{"compound": "La2Pt2Al", "space_group": "Immm", "system": "on the lattice of La2Ni2Al", "method": "HSE06", "DOS within ~0.2 eV of EF [states/eV per atom]": 0.454}
{"compound": "In2B2AsP3", "space_group": "P3m1", "method": "TASK", "DOS within ~0.2 eV of EF [states/eV per atom]": 0.259}
{"compound": "GeSi3C3Sn", "space_group": "R3m", "method": "LDA", "DOS within ~0.2 eV of EF [states/eV per atom]": 0.141}
{"compound": "CMo2", "space_group": "P-3m1", "system": "under biaxial strain of +1.5% in the (10-10) plane, other dimensions fixed", "method": "HSE06", "DOS within ~0.2 eV of EF [states/eV per atom]": 0.401, "mean carrier speed at the Fermi energy [10⁵ m/s]": 7.416, "strain energy [meV atom⁻¹]": 12.39, "avg. in-plane stress (+ = tension) [GPa]": 10.32}
{"compound": "strontium gallium silicide (Sr2GaSi3)", "space_group": "Pmm2", "method": "r²SCAN+SOC", "DOS within ~0.2 eV of EF [states/eV per atom]": 0.407}
{"compound": "strontium tin zinc antimonide (SrSnZnSb2)", "space_group": "Cmc21", "system": "cell parameters taken from BaSnZnSb2", "method": "r2SCAN", "DOS within ~0.2 eV of EF [states/eV per atom]": 0.077}
{"compound": "Nb4CuIn intermetallic", "space_group": "I422", "method": "PBEsol", "DOS within ~0.2 eV of EF [states/eV per atom]": 0.852, "Hill shear modulus [GPa]": 70.86, "aggregate Young's modulus Y (VRH) [GPa]": 186.8, "C11 [GPa]": 247.1, "C12 [GPa]": 143.7, "C13 [GPa]": 123.0}
{"compound": "Ti3N", "space_group": "R-3c", "method": "HSE06", "DOS within ~0.2 eV of EF [states/eV per atom]": 0.513}
{"compound": "HfIrAl intermetallic", "space_group": "F-43m", "method": "PBEsol", "DOS within ~0.2 eV of EF [states/eV per atom]": 1.774, "mean carrier speed at the Fermi energy [10⁵ m/s]": 1.890}
{"compound": "barium aluminum hydride (BaAl2H2)", "space_group": "P-3m1", "method": "HSE06", "DOS within ~0.2 eV of EF [states/eV per atom]": 0.036, "Hill shear modulus [GPa]": 38.50, "aggregate Young's modulus Y (VRH) [GPa]": 88.47, "C11 [GPa]": 117.2, "C12 [GPa]": 21.11, "C13 [GPa]": 19.19}
{"compound": "AuNiIn", "space_group": "F-43m", "system": "on the lattice of AuAgIn", "method": "HSE06", "remark": "doubtful: a missing or small moment may come from starting with too little spin, or none", "DOS within ~0.2 eV of EF [states/eV per atom]": 0.499, "maximum local spin moment [Bohr magnetons]": 0.000}
{"compound": "manganese cobalt germanide (MnCo2Ge)", "space_group": "Fm-3m", "system": "at 7.5 GPa", "method": "optB88-vdW+SOC", "DOS within ~0.2 eV of EF [states/eV per atom]": 0.301, "maximum local spin moment [Bohr magnetons]": 2.964, "largest single-atom μ_orb (magnitude) [Bohr magnetons]": 0.028, "observed": "MnCo2Ge (Fm-3m) at ambient pressure: ordered moment 3.25 μB (for Mn, XMCD)"}